Q: What does LDA give for TiMo in Pm-3m?
A: The V/N is 14.8 Å³ per atom.

When unstrained WS2 (P63/mmc) is measured, the volume is 17.68 Å³/atom (diffraction).
Task: estimate the GFN1-xTB (tight binding) result for WS2 in P63/mmc (+2.4% biaxial strain in the (0001) plane).
Answer: V/N 17.7 Å³ per atom

Q: What does PBEsol give for PbHg2ZnTe4 in Amm2?
A: The V/N is 35.6 Å³ per atom.

Q: What does Stillinger-Weber (force field) give for Hg4SeTe3 in P3m1?
A: The V/N is 32.2 Å³ per atom.

Task: estimate the PET-OMat-S (machine-learned potential) result for AuCo4GaS8 in F-43m (at 4 GPa).
Answer: V/N 15.8 Å³ per atom

Q: What does PET-OMAD-S+D3(BJ) (machine-learned potential) give for InAlN2 in I-42d?
A: The V/N is 12.5 Å³ per atom.

In experiments on Mg3As2 (Pn-3m), the volume is 22.70 Å³/atom (diffraction).
Task: estimate the PW91 result for Mg3As2 in Pn-3m.
Answer: V/N 24.6 Å³ per atom

Task: estimate the EAM (force field) result for Fe2Co3PtNi2 in Pmmm (-1% biaxial strain in the (001) plane).
Answer: V/N 11.4 Å³ per atom

As measured, unstrained BN (F-43m) has a volume of 5.91 Å³/atom (diffraction).
Q: What does LDA give for BN in P-6m2 (+1% biaxial strain in the (0001) plane)?
A: The V/N is 8.9 Å³ per atom.

Task: estimate the LDA result for GaBAs2 in R3m.
Answer: V/N 17.6 Å³ per atom

Q: What does PBEsol give for Si5GeN8 in Cc (-1.6% uniaxial strain along [100])?
A: The V/N is 10.7 Å³ per atom.

Task: estimate the rSCAN result for Al2ScInN4 in P2/m.
Answer: V/N 10.1 Å³ per atom

Q: What does LAK give for Hf3SiO8 in Immm (-2.25% biaxial strain in the (100) plane)?
A: The V/N is 11.0 Å³ per atom.

Measurements on HfSiO4 (I41/amd) find a volume of 10.73 Å³/atom (diffraction).
Q: What does MACE-MPA-0 (machine-learned potential) give for HfSiO4 in Pmn2_1?
A: The V/N is 10.2 Å³ per atom.

Q: What does PBE give for HfWTe8 in P422?
A: The V/N is 30.4 Å³ per atom.

Task: estimate the rev-vdW-DF2 result for WMo3Se4Te4 in Pm (+0.75% biaxial strain in the (001) plane).
Answer: V/N 23.2 Å³ per atom